First-principles data

hybrid DFT (HSE06) gives triclinic Lu3TaO4N2 in #1 a formation energy of -2.84 eV/atom.
DFT (r2SCAN) predicts that orthorhombic VCl2 in #58 has a formation energy of -1.67 eV/atom. As measured, VCl2 (P-3m1) has a formation enthalpy of -452 kJ/mol, or -1.56 eV/atom (298 K).
DFT (r2SCAN) gives Co2Ni3Zn5 in P4/mmm a formation energy of -0.15 eV/atom.
r2SCAN+U gives monoclinic CrVO5 in #9 a formation energy of -1.99 eV/atom.
r2SCAN+D4 gives trigonal Sb6Te7Se2 in #164 a formation energy of -0.15 eV/atom.
r2SCAN+rVV10 gives CsH in P63/mmc a formation energy of -0.23 eV/atom. Experiment gives CsH (Fm-3m) a formation enthalpy of -0.2808 eV/atom (powder, 298.15 K, National Bureau of Standards evaluation of thermochemical measurements).
r2SCAN+rVV10 predicts that triclinic Tl3Mo2Br9 in #1 has a formation energy of -0.86 eV/atom.
DFT (r2SCAN) gives Th2Be in I4/mcm a formation energy of 0.09 eV/atom.
optB86b-vdW gives hexagonal TaI5 in #194 a formation energy of -0.34 eV/atom. Experiment gives TaI5 (phase not stated) a formation enthalpy of -79.7 kcal/mol (298 K).
HSE06+D3 gives orthorhombic SbSI in #62 a formation energy of -0.36 eV/atom. Experiment gives SbSI (phase not stated) a formation enthalpy of -25.4 kcal/mol (vapour pressure measurement).
DFT (r2SCAN) predicts that monoclinic Ca2H(BH4)3 in #6 has a formation energy of -0.40 eV/atom.
DFT (r2SCAN) gives hexagonal NaReN2 in #194 a formation energy of -0.49 eV/atom.
DFT-PBE predicts that tetragonal Tm2Pt2Sn in #127 has a formation energy of -1.15 eV/atom.
DFT (r2SCAN) predicts that cubic TlBa2TaO6 in #225 has a formation energy of -2.67 eV/atom.
DFT (r2SCAN) gives tetragonal ScHf3AuZn in #99 a formation energy of -0.34 eV/atom.
DFT (r2SCAN) predicts that tetragonal Mn2FePd5As in #119 has a formation energy of -0.33 eV/atom.